Simulation summary

Q: What does DFT (PBEsol) give for Sb2AsSe (C2/m)?
A: The atomic volume is 24.6 Å3/atom.

Task: estimate the rMS-RPBEl result for NiCuCaP2 (I-4m2, #119).
Answer: atomic volume 14.9 Å3/atom

Task: estimate the r2SCAN meta-GGA result for NiIrW6 (Pm-3, #200).
Answer: atomic volume 15.1 Å3/atom

Q: What does HSE06 hybrid DFT give for Cu3Hg2Ti (P-3m1, #164)?
A: The atomic volume is 15.5 Å3/atom.

Task: estimate the r²SCAN+D3(BJ) result for H (Pa-3, #205) (pressurized to 2 GPa) (remark: doubtful: two programs disagree under rVV10).
Answer: atomic volume 7.4 Å3/atom

Task: estimate the r2SCAN meta-GGA result for stannite CdCu2GeSe4 (biaxial ε∥ = -3.6%, (001) plane).
Answer: atomic volume 22.5 Å3/atom

Task: estimate the HSE06 hybrid DFT result for Mn2SiMoC4 (P3m1).
Answer: atomic volume 11.7 Å3/atom

Q: What does SevenNet-l3i5 (machine-learned potential) give for TaCu2Al (P4/mmm)?
A: The atomic volume is 14.2 Å3/atom.

Task: estimate the HSEsol+SOC result for NbTaGa2O8 (P2, #3).
Answer: atomic volume 10.3 Å3/atom

Q: What does MS1 give for Zn2AlNO2 (Cmc21)?
A: The atomic volume is 11.4 Å3/atom.

Q: What does HSE06 hybrid DFT give for CuRu3 (Pmmm, #47)?
A: The atomic volume is 12.9 Å3/atom.

Q: What does r2SCAN meta-GGA give for IrSnF6 (R-3, #148)?
A: The atomic volume is 14.1 Å3/atom.

Task: estimate the DFT-LDA result for Mo2Si (I4/mmm).
Answer: atomic volume 14.0 Å3/atom

Q: What does DFT-LDA give for Mo2WNb (P4/mmm, #123)?
A: The atomic volume is 15.6 Å3/atom.

Q: What does r2SCAN meta-GGA give for Cd7S5Te2 (R3m, #160)?
A: The atomic volume is 28.0 Å3/atom.

Task: estimate the DFT (PBEsol) result for MgAs2P2 (P21/c, #14).
Answer: atomic volume 21.2 Å3/atom

Task: estimate the DFT (PBEsol) result for Ca2PSb2 (Immm, #71).
Answer: atomic volume 25.2 Å3/atom

Q: What does TM give for ZrAl2PbO6 (P-3m1, #164)?
A: The atomic volume is 12.2 Å3/atom.

Q: What does r2SCAN meta-GGA give for WO3 (Pbcm, #57)?
A: The atomic volume is 14.0 Å3/atom.
In the lab, WO3 (P21/c) shows a volume of 13.22 Å³/atom (diffraction).

Task: estimate the DFT-LDA result for SiP (P-3m1, #164).
Answer: atomic volume 19.7 Å3/atom
As measured, SiP (Cmc21) has a volume of 20.64 Å³/atom (293 K, diffraction).

Task: estimate the DFT-LDA result for hexagonal ZrO.
Answer: atomic volume 12.4 Å3/atom
In experiments on ZrO (Fm-3m), the volume is 12.33 Å³/atom (diffraction).

Q: What does r2SCAN meta-GGA give for TiAg2In (P2/m)?
A: The atomic volume is 18.4 Å3/atom.

Task: estimate the PET-OMat-S (machine-learned potential) result for NbWSbP (Imm2).
Answer: atomic volume 18.1 Å3/atom

Q: What does optB88-vdW give for ZrTiTe4 (P2/m) (-3% uniaxial strain along [001])?
A: The atomic volume is 28.7 Å3/atom.

Task: estimate the HSE06 hybrid DFT result for α-cristobalite SiO2 (P41212).
Answer: atomic volume 15.1 Å3/atom
In the lab, SiO2 (P41212) shows a volume of 14.35 Å³/atom (diffraction).

Q: What does HSE06 hybrid DFT give for W (P6/mmm, #191)?
A: The atomic volume is 16.2 Å3/atom.
When W (Im-3m) is measured, the volume is 15.85 Å³/atom (diffraction).

Q: What does DFT (PBEsol) give for IrWTa2 (Fm-3m, #225)?
A: The atomic volume is 16.1 Å3/atom.

Q: What does vdW-DF3-opt1 give for Al2GaZr (I4/mmm, #139)?
A: The atomic volume is 17.3 Å3/atom.

Q: What does HSE06 hybrid DFT give for Sn2Be2P3Sb (C2, #5)?
A: The atomic volume is 21.5 Å3/atom.

Q: What does HSE06 hybrid DFT give for SnCu2BeTe4 (I-42m, #121)?
A: The atomic volume is 27.1 Å3/atom.

Task: estimate the DFT (PBEsol) result for Zr2Cu (C2/m, #12) (pressurized to 2.5 GPa).
Answer: atomic volume 18.4 Å3/atom
As measured, Zr2Cu (I4/mmm) at ambient pressure has a volume of 19.33 Å³/atom (diffraction).

Task: estimate the PBEsol+D3 result for trigonal BaSi2 (P-3m1) (-0.75% biaxial strain in the (0001) plane).
Answer: atomic volume 23.9 Å3/atom
In experiments on unstrained BaSi2 (P-3m1), the volume is 25.20 Å³/atom (diffraction).